Computed values

With r2SCAN+DMFT at 600 K with a fixed double counting, we obtain for MnNi2In4 in P4/mmm a sensitivity of the electrical resistivity to a factor-of-ten decrease in the assumed scattering rate of 14 %, a DMFT power factor in the paramagnetic state at 600 K of 0.1 μW/(cm K²) and a paramagnetic-state electron thermal conductivity at 600 K from dynamical mean-field theory of 13.7 W m⁻¹ K⁻¹.
With DFT (r2SCAN), we obtain for LaPtI in P$\bar{3}$m1 a density of 7.56 g/cc, a formation energy with respect to competing phases of -28 meV per atom and an atomisation energy per atom of 5.11 eV/atom.
With DFT (r2SCAN), we obtain for BaSr$_{2}$O$_{3}$ in Immm a total magnetic moment per atom of 0.00 μ_B/atom.
Calculations on La$_{2}$Cd$_{6}$Sn$_{3}$ in P$\bar{6}$2m with DFT (r2SCAN) yield a shear modulus of elasticity of 32 GPa and a Young's modulus (Y) of 81 GPa.
With hybrid DFT (HSE06), we obtain for Sc$_{3}$AlO$_{6}$ in R$\bar{3}$ a frequency of the highest optical mode at Γ calculated with the HSE06 hybrid functional, neglecting LO–TO splitting of 713 1/cm, an IR intensity of the strongest mode (HSE06) of 2169 km/mol per formula unit, a volume-normalized sum of all IR mode intensities calculated with HSE06 of 87.76 km/mol per Å³, a HSE06 intensity of the strongest IR band as a share of the total IR intensity of 23 % and a wavenumber of the most intense infrared band calculated with HSE06 of 402 1/cm.
With DFT (r2SCAN), we obtain for the (001) face of NiPdSi$_{2}$ in P2$_{1}$/m (no spin) a WF of 4.59 eV.
Calculations on HfTi4N4 in I4/m with DFT (r2SCAN) yield a calculated energy gap of 0.00 eV.
Calculations on Sc$_{5}$Sb$_{4}$Te in Immm with DFT (r2SCAN) yield a ΔH$_{f}$ of -1.18 eV/atom.
Calculations on 2H-tin disulfide with hybrid DFT (HSE06) yield a calculated energy gap of 2.32 eV. Measurements on it find a band gap of 2.22 eV (single crystal, n-type, grown by chlorine vapor transport).
Calculations on CaAg$_{2}$GeS$_{4}$ in P$\bar{4}$2m (temperature: 600, carriers: electrons, doping: 19) with DFT (r2SCAN) yield an AMSET peak σS² along the most favourable axis divided by σS² along the least favourable axis at equal n-type doping and 600 K of 1.0, a zT_max (n-type, 600 K, assumed κ$_{lat}$) of 0.31, a deformation potential Ξ of the conduction band of 3.0 eV, a high-frequency dielectric constant ε$_{∞}$ used in the AMSET calculation of 5.7, a static dielectric constant used in AMSET of 8.5 and an effective polar optical phonon energy ħω_po of 35 meV.
Calculations on AgCdGaTe$_{3}$ in Cc with TASK yield a calculated offset of the lowest direct gap above the band gap from the TASK meta-GGA of 0.00 eV.
Calculations on La$_{5}$GaTe$_{4}$ in I4/m (anion: Te) with r2SCAN+rVV10 yield a hydrolysis reaction energy ΔE for H$_{2}$Te generation of 0.13 eV per H₂O.
Calculations on chalcopyrite AgAlSe2 in I-42d with hybrid DFT (HSE06) yield a calculated minimum direct energy gap of 2.30 eV, a density of 4.90 g/cc and a formation energy with respect to competing phases of -75 meV per atom. In the lab, it shows a band gap of 2.7 eV (powder, diffuse reflectance) and a density of 5.07 g/cm³ (chalcopyrite, X-ray).
Calculations on tetragonal SmAu2Si2 in I4/mmm, No. 139 with DFT (r2SCAN) (remark: 4f moments left out) yield a total magnetic moment per atom of 0.00 μ_B/atom.
With DFT (r2SCAN), we obtain for the (041) surface of PdCu5Ga2 in Pbam a surface energy σ of 1.25 J/m².
With DFT (r2SCAN), we obtain for rhombohedral PbNd3O6 in R-3, No. 148 a max. principal κ$_{L}$ (300 K, BTE, r2SCAN) of 4.33 W m⁻¹ K⁻¹.
Calculations on Sr$_{5}$Ti$_{5}$O$_{13}$ in P$\bar{1}$ with DFT (r2SCAN) yield a density of 4.89 g/cc, a formation energy with respect to competing phases of 57 meV per atom, an atomisation energy per atom of 6.24 eV/atom and a D(E$_{F}$) of 0.20 per eV per atom.
Calculations on Gd$_{2}$Au$_{3}$In$_{5}$ in Cmc2$_{1}$ with DFT (r2SCAN) yield a cell volume per atom of 22.9 Å3/atom.
With r2SCAN+D4, we obtain for HfS$_{3}$ (hafnium trisulfide) in P2$_{1}$/m a total magnetic moment per atom of 0.00 μ_B/atom.
Calculations on CdCN2 in R-3m with DFT (r2SCAN) yield a cell volume per atom of 13.2 Å3/atom. Measurements on it find a volume of 13.10 Å³/atom (diffraction).
With r2SCAN, at 300 K with vibrations, we obtain for PrTl$_{2}$ in Cmmm a vibrationally corrected r²SCAN volume at 300 K of 29.39 Å3/atom.
Calculations on orthorhombic LaScO3 in Pnma with r2SCAN with independent particles and HSE06's gap, at long wavelengths yield a zero-frequency birefringence at the independent-particle level of 0.035 and a static refractive index in the independent-particle approximation of 2.04. As measured, LaScO3 (Pnma) has a refractive index of 2.15 (film, ellipsometry at 400 nm).
With DFT (PBEsol), we obtain for MoCoSi in Pnma a shear modulus of elasticity of 123 GPa and a Young's modulus (Y) of 319 GPa.
With DFT (r2SCAN), we obtain for Mo$_{5}$As$_{4}$ in I4/m a shear modulus of elasticity of 90 GPa and a Young's modulus (Y) of 229 GPa.
With DFT (r2SCAN), we obtain for the (10$\bar{1}$0) face of SrPd$_{3}$Zn$_{2}$ in P6/mmm a WF of 2.73 eV.
With hybrid DFT (HSE06), we obtain for CuGeSiP$_{3}$ in Cm a calculated minimum direct energy gap of 0.42 eV, a density of 3.83 g/cc and a formation energy with respect to competing phases of 8 meV per atom.
Calculations on beta-aluminum titanate in Cmcm with r2SCAN+rVV10 yield a cell volume per atom of 10.1 Å3/atom.
With DFT (r2SCAN), we obtain for NdScSi in I4/mmm a ΔH$_{f}$ of -0.71 eV/atom.
With DFT (r2SCAN), we obtain for the (041) face of Mg$_{2}$Pd$_{5}$Sn in Pbam a surface energy σ of 1.31 J/m².
Calculations on PbSb2O6-type calcium metaantimonate with hybrid DFT (HSE06) yield a calculated minimum direct energy gap of 5.12 eV.
With r2SCAN+rVV10, we obtain for ordered MgTe$_{0.25}$S$_{0.75}$ in R3m a density of 2.67 g/cc, a formation energy with respect to competing phases of 94 meV per atom and an atomisation energy per atom of 3.81 eV/atom.
With DFT (r2SCAN), we obtain for Ti$_{2}$TaTl in P4/mmm a ΔH$_{f}$ of -0.04 eV/atom.